Formula; Symmetry; System; Method; Remark; Result; experimental value
β-quartz-type beryllium fluoride; -; gold-for-beryllium substitution, 1 in 9; HSE06@PBE; doubtful; calculated widest gap near the Fermi level 2.934 eV; -
ZnTlGaO4; R3m; neutral Ga-on-Tl antisite, 28-atom cell; HSE06@PBE; -; "calculated widest gap near the Fermi level 1.630 eV; calculated gap between filled and empty levels 1.630 eV"; -
In2Al5P6As; Cm; -; PBE0@PBE; -; "calculated widest gap near the Fermi level 2.554 eV; calculated gap between filled and empty levels 2.554 eV"; -
ordered Ge1.5Si1.5N4; P-6; neutral silicon vacancy defect, 28-atom cell; revTPSS; doubtful: the moment doesn't fit the electron count, so bands are partly filled on this k-mesh; "calculated widest gap near the Fermi level 2.847 eV; calculated gap between filled and empty levels 0.000 eV"; -
Sn3Ge3N8; P-6; C substituting for N (next to 1 Ge and 2 Sn), 1 in 16; DFT-r2SCAN; -; "calculated widest gap near the Fermi level 1.024 eV; calculated gap between filled and empty levels 1.024 eV"; -
ordered WS0.5Se1.5; P3m1; molybdenum-for-tungsten substitution (next to 3 S and 3 Se), 1 in 8; HSE06@PBE; -; "calculated widest gap near the Fermi level 1.325 eV; calculated gap between filled and empty levels 1.325 eV"; -
In3AlPAs3; P3m1; -; DFT-r2SCAN; -; "calculated widest gap near the Fermi level 0.767 eV; calculated gap between filled and empty levels 0.767 eV"; -
ordered InP0.375As0.625; P2; tin-for-indium substitution (site 5 of 5), 6.25% Sn; DFT-r2SCAN; -; "calculated widest gap near the Fermi level 0.264 eV; calculated gap between filled and empty levels 0.000 eV"; -
SnSSe; P3m1; neutral S vacancy (site 1 of 3), 36-atom cell; PBE+D3(BJ); -; "calculated widest gap near the Fermi level 0.506 eV; calculated gap between filled and empty levels 0.506 eV"; SnSSe (alloy, P-3m1): band gap = 1.59 eV (nanostructure, diffuse reflectance)
cuprous oxide (Cu2O); Pn-3m; neutral oxygen vacancy defect, 24-atom cell; vdW-DF-cx; -; "calculated widest gap near the Fermi level 0.992 eV; calculated gap between filled and empty levels 0.992 eV"; undoped Cu2O (cubic, Pn-3m): band gap = 2.17 eV (298 K)
rock-salt GaN; Fm-3m; neutral O interstitial, 32-atom cell; DFT (LDA); -; "calculated widest gap near the Fermi level 0.374 eV; calculated gap between filled and empty levels 0.374 eV"; undoped GaN (P63mc): band gap = 3.34 eV
MgHgS2; P-4m2; -; HSEsol; -; "calculated widest gap near the Fermi level 1.992 eV; calculated gap between filled and empty levels 1.992 eV"; -